DFT results

[r²SCAN] monoclinic AlIn₂ScN₄ [P2/m]: harmonic mean of the directional hole effective masses = 0.467 m_0, G_VRH = 123.4 GPa, aggregate Young's modulus Y (VRH) = 309.3 GPa, Poisson's ratio (Voigt–Reuss–Hill average) = 0.253, speed of sound (longitudinal, polycrystalline) = 7.542 km/s
[r²SCAN] Cu2InGaSe2S2 [Fmm2], -2.25% uniaxial strain along [010], other dimensions held: total energy per atom referenced to zero strain = 4.544 meV per atom, uniaxial stress (tension positive) = -3.072 GPa
[GGA-PBEsol] cubic ZnCu₄Hf [F4̄3m]: electronic DOS in a window of about ±0.2 eV centered on the Fermi energy = 0.196 states/eV per atom, G_VRH = 71.46 GPa, aggregate Young's modulus Y (VRH) = 186.1 GPa, elastic stiffness coefficient c11 = 228.1 GPa, elastic stiffness coefficient c12 = 121.0 GPa, elastic stiffness coefficient c44 = 86.68 GPa
[r²SCAN] tetragonal ZnCd₂Mg₃S₆ [P4̄m2]: harmonic mean of the directional hole effective masses = 0.590 m_0
[PBEsol0] rhombohedral SiP [R3m]: calculated energy band gap = 1.40 eV; vs lab value: SiP (Cmc21): band gap = 1.71 eV
[GGA-PBEsol] rhombohedral Pb₂SeTe [R3m]: cell volume per atom = 39.9 A^3/atom
[GGA-PBEsol] hexagonal PbBaSe₂ [P6₃/mmc]: conduction-band effective mass = 0.22 m_0
[r²SCAN] orthorhombic NbS [Cmcm]: electronic DOS in a window of about ±0.4 eV centered on the Fermi energy = 0.610 states/eV per atom
[GGA-PBEsol] V3Sn [P4/mmm]: cell volume per atom = 14.8 A^3/atom; vs lab value: V3Sn (Pm-3n): volume = 15.23 Å³/atom (diffraction)
[r²SCAN] cubic Co₄NbTa₃Ge₄ [P4̄3m], -0.5% uniaxial strain parallel to [110]: total energy per atom referenced to zero strain = 0.342 meV per atom, uniaxial stress (tension positive) = -1.446 GPa
[r2SCAN+D3(BJ)-ATM] rhombohedral AlSc₂YO₆ [R3]: static dielectric constant = 15.4
[vdW-DF3-opt2] hexagonal ZnAgCd [P6̄m2]: cell volume per atom = 17.5 A^3/atom
[PET-OMat-S (machine-learned potential)] Ba4Pd4Te3Se [Imm2], +3% biaxial strain in the (010) plane: total energy per atom referenced to zero strain = 18.68 meV per atom, mean in-plane stress (negative in compression) = 3.271 GPa
[SevenNet-l3i5 (machine-learned potential)] tetragonal In₂CdO₄ [P4̄2m]: cell volume per atom = 18.2 A^3/atom; vs lab value: In2CdO4 (Fd-3m): volume = 13.75 Å³/atom (diffraction)
[GGA-PBEsol] monoclinic WPb₂CaO₆ [C2/m] (remark: doubtful: the cell and its end members may not have kept one structure): mixing energy relative to Ca₃WO₆ and Pb₃WO₆ in the C2/m structure = -43.07 meV per atom
[optPBE-vdW] rhombohedral Al₄PtLaGe₂ [R3̄m]: calculated energy band gap = 0.00 eV
[GGA-PBEsol] orthorhombic TiSi₃C₄ [Amm2]: cell volume per atom = 11.0 A^3/atom
[LDA] SrPbO2 [P4mm]: cell volume per atom = 16.8 A^3/atom
[PET-OMAD-S (machine-learned potential)] Cu3SbS4 [P-43m]: G_VRH = 21.16 GPa, aggregate Young's modulus Y (VRH) = 58.12 GPa, elastic stiffness coefficient c11 = 93.35 GPa, elastic stiffness coefficient c12 = 68.17 GPa, elastic stiffness coefficient c44 = 29.95 GPa, Poisson's ratio (Voigt–Reuss–Hill average) = 0.373
[r2SCAN+SOC] tetragonal SnNi₈ [I4/mmm], -3% (001) biaxial strain: magnetic moment = 0.41 μB per atom
[r2SCAN+D3(BJ)] hexagonal PCl₃ [P6₃]: formation energy = -0.85 eV per atom
[PET-MAD-S 1.6 (machine-learned potential)] ZnGeP2 [P-4m2]: cell volume per atom = 20.0 A^3/atom; vs lab value: ZnGeP2 (I-42d): volume = 20.05 Å³/atom (diffraction)
[HSE] orthorhombic Na₂KP [Pmmn], +1.5% (001) biaxial strain: lowest optical-branch frequency at the BZ center (negative for an imaginary mode) = 52.02 cm⁻¹
[GGA-PBEsol] rhombohedral NiCoY₂Se₆ [R3̄]: elastic Debye temperature θ_D = 268.1 K